Task: estimate the r2SCAN result for Ti2Ga2N in P-3m1.
Answer: volume 14.0 Å³ per atom

Experiment gives MnS2 (Pa-3) a volume of 18.76 Å³/atom (diffraction).
Task: estimate the r²SCAN+rVV10 result for pyrite-type MnS2.
Answer: volume 18.2 Å³ per atom

Task: estimate the r2SCAN result for NaFeAlH6 in P312.
Answer: volume 8.9 Å³ per atom

Task: estimate the r²SCAN+rVV10 result for Rb5K4Pt2C4I5 in C2/m.
Answer: volume 36.7 Å³ per atom

Task: estimate the r2SCAN result for Tl4TiO4 in C2/m.
Answer: volume 21.9 Å³ per atom

Task: estimate the r2SCAN result for FeRu3 in P-6m2.
Answer: volume 13.2 Å³ per atom

Task: estimate the r2SCAN result for Pd5Ag2Si3 in Cmcm.
Answer: volume 15.9 Å³ per atom

Task: estimate the PBEsol result for HfNb4N3 in I4/mmm.
Answer: volume 12.7 Å³ per atom

Q: What does r²SCAN+U+rVV10 give for NiCo2SnO6 in C2/m?
A: The volume is 10.5 Å³ per atom.

Task: estimate the r²SCAN+rVV10 result for LaYNiS5 in C2/m (no spin).
Answer: volume 20.3 Å³ per atom

Q: What does r²SCAN+rVV10 give for Te2S4 in Cmc21 (no spin)?
A: The volume is 27.1 Å³ per atom.

Q: What does r2SCAN give for Fe6NiRh4Ga in Pmmm?
A: The volume is 12.8 Å³ per atom.